| Formula | Space group | Case | Functional | Remark | Ionization potential [eV] | measured |
|---|---|---|---|---|---|---|
| rutile TiO2 | No. 136 | (100) surface plane, 11.5 Å slab | LDA | - | 7.78 | TiO2 (P42/mnm): ionisation energy 7.57 eV (single crystal, (001) face, UPS work function plus XPS valence-band edge) |
| beta-GaSe | - | atomically thin sheet, 3 layers thick | LDA | - | 5.38 | GaSe (P-6m2): ionisation energy 5.4 eV (ultraviolet photoemission in ultrahigh vacuum) |
| W2MoS5Te | Cm | sheet, 1 layer | PBE+D3(BJ) | doubtful | 5.80 | - |
| Cd3 S2 Se1 | No. 44 | (010) surface plane, 6.3 Å slab | optB86b-vdW | - | 5.79 | - |
| Li2 O3 Si1 | No. 36 | (110) surface plane, 9.3 Å slab | r2SCAN | - | 5.98 | - |
| Bi2 Sb1 Sc1 Se2 Te4 | - | neutral vacant Te site (Va_Te) (next to 1 Sb and 2 Sc) in a sheet, 20-site supercell | r2SCAN | - | 5.09 | - |
| As3 N1 Si3 | No. 176 | (0001) surface plane, 7.7 Å slab | HSE06@PBE | - | 5.08 | - |
| Cs2 F1 I1 | No. 166 | (11-20) surface plane, 9.6 Å slab | PBEsol | - | 4.76 | - |
| Ga2Al3As3Sb2 | Cm | (010) surface, 6.3 Å film | PBE | - | 5.04 | - |
| O3 Rh2 | No. 167 | (0001) surface plane, 9.2 Å slab | HSE06@PBE | - | 6.00 | - |
| Mg1 Se1 | - | (11-20) thin film, around 8 Å in thickness | PW91 | - | 6.41 | - |
| cristobalite-like GeSe2 | No. 122 | (110) surface plane, 14.3 Å slab | PBEsol | - | 6.09 | - |
| CdI2-type HfS2 | - | atomically thin sheet, 1-layer-thick film | LDA | - | 6.53 | - |
| wurtzite InAs | - | (10-10) surface plane, 3.7 Å slab | HSE06+D3(BJ) | - | 5.47 | InAs (F-43m): ionisation energy 5.3 eV (photoemission threshold) |
| In1 N4 Sc1 Y2 | No. 119 | (100) surface plane, 9.6 Å slab | PBE0+D3(BJ) | - | 4.50 | - |
| Ca1 Mg1 O2 | No. 166 | (10-10) surface plane, 5.5 Å slab | PBEsol | - | 4.51 | - |
| ordered AlAs0.5Sb0.5 | No. 156 | (11-20) surface plane, 8.4 Å slab | PBE | - | 5.22 | - |
| In1 K1 Te2 | No. 140 | (101) surface plane, 11.3 Å slab | SCAN | - | 5.02 | - |
| zinc-blende GaAs | F-43m | (110) surface, 12.2 Å film | PBE0@PBE | - | 5.62 | ionisation energy 5.47 eV (single crystal, (110) face, cleaved surface, photoelectric yield spectra) |
| ordered Cd0.5Zn0.5Te | No. 31 | (100) surface plane, 6.8 Å slab | r2SCAN | - | 5.70 | - |
| ordered Mg0.5Zn0.5O | - | (11-20) thin film, parent-cubic {110} orientation, thickness of about 8 Å, with replacement of the outermost magnesium by germanium | PBEsol | - | 5.75 | - |
| ferroelectric LiNbO3 | - | (11-20) surface plane, 5.1 Å slab | PBEsol | - | 6.36 | - |
| CsCl-type CsI | No. 221 | (110) surface plane, 9.6 Å slab | PBE | - | 4.88 | CsI (Pm-3m): ionisation energy 6.4 eV (photoemission threshold) |
| ferroelectric NaNO2 | - | (010) surface plane, 8.1 Å slab | r2SCAN | - | 6.54 | - |
| Cd2HgCl6 | C2/m | sheet, 1 layer | PBE+D3(BJ) | - | 7.69 | - |
| Mg1 Pb1 Se1 Te1 | No. 160 | (11-20) surface plane, 8.5 Å slab | r2SCAN | - | 5.31 | - |
| HgGeNAs | P3m1 | (11-20) surface, 7.7 Å film | TPSS | - | 5.19 | - |
| Bi1 Sb1 | No. 160 | (11-20) surface plane, 11.1 Å slab | PBEsol+D3 | - | 4.47 | - |
| Cu2 S2 Se2 W1 | No. 3 | atomically thin sheet, 2 layers thick | rSCAN | - | 5.68 | - |
| Pt3 S2 Se4 | No. 12 | atomically thin sheet, 2 layers thick | LDA | - | 5.24 | - |
| Cd1 Hg1 S1 Te1 | No. 160 | (11-20) surface plane, 4.4 Å slab | PBEsol | - | 5.45 | - |
| As1 Ga3 P2 | No. 44 | (010) surface plane, 17.5 Å slab | PBEsol | - | 5.09 | - |